Calculated properties

Nb3WC2N2 [Pmm2, No. 25]
functional: PET-OMat-S (machine-learned potential)
remark: without LO-TO splitting
highest zone-center phonon: 697 cm-1

PtCoO2 delafossite, (10-10) in-plane biaxial strain of +3%, no out-of-plane cell relaxation
functional: PBEsol
remark: without LO-TO splitting
highest zone-center phonon: 627 cm-1
expt.: unstrained PtCoO2 (delafossite, R-3m): highest zone-centre phonon 728 cm⁻¹ (A1g, highest of Raman-active modes only, Raman scattering)

In3AlN2As2 [R3m, No. 160]
functional: r2SCAN
remark: without LO-TO splitting
highest zone-center phonon: 542 cm-1

CsRb3TeHI [Imm2]
functional: PBEsol
remark: without LO-TO splitting
highest zone-center phonon: 698 cm-1

BaPd2Cu3 [P6/mmm]
functional: PBEsol
remark: without LO-TO splitting
highest zone-center phonon: 231 cm-1

YCd2SbO6 [R3], +0.75% shear strain between [0001] and [11-20]
functional: PBEsol
remark: without LO-TO splitting
highest zone-center phonon: 688 cm-1

Sn3S2Se4 [P3m1, No. 156]
functional: r2SCAN+D3(BJ)
remark: without LO-TO splitting
highest zone-center phonon: 325 cm-1

SnGeSSe3 [P3m1, No. 156]
functional: rVV10
remark: doubtful: differences from other cells or methods may come from unequal k-meshes, smearings or other settings; without LO-TO splitting
highest zone-center phonon: 297 cm-1

B20 nickel monosilicide [P2_13, No. 198]
functional: WC
remark: without LO-TO splitting
highest zone-center phonon: 393 cm-1
expt.: NiSi (Pnma): highest zone-centre phonon 398 cm⁻¹ (film, Raman scattering at room temperature)

Al2SbBi [I-42d, No. 122]
functional: PET-OMAD-S (machine-learned potential)
remark: without LO-TO splitting
highest zone-center phonon: 325 cm-1

Mg2Cd2HgSeTe4 [Cm, No. 8]
functional: PET-MAD-S 1.6+D3(BJ) (machine-learned potential)
remark: without LO-TO splitting
highest zone-center phonon: 287 cm-1

Tl2In3P3S3 [Pm, No. 6]
functional: r2SCAN
remark: without LO-TO splitting
highest zone-center phonon: 353 cm-1

Ag2CuPS4 [I-4, No. 82]
functional: r2SCAN
remark: without LO-TO splitting
highest zone-center phonon: 479 cm-1

NbPdS2 [P-6m2, No. 187]
functional: HSE06
remark: without LO-TO splitting
highest zone-center phonon: 516 cm-1

Sr2RuGa [R3m], at 4.5 GPa
functional: HSE06
remark: without LO-TO splitting
highest zone-center phonon: 271 cm-1

Ca4ZnO5 [I4, No. 79], strained +3.6% in shear between [001] and [110]
functional: r2SCAN
remark: without LO-TO splitting
highest zone-center phonon: 453 cm-1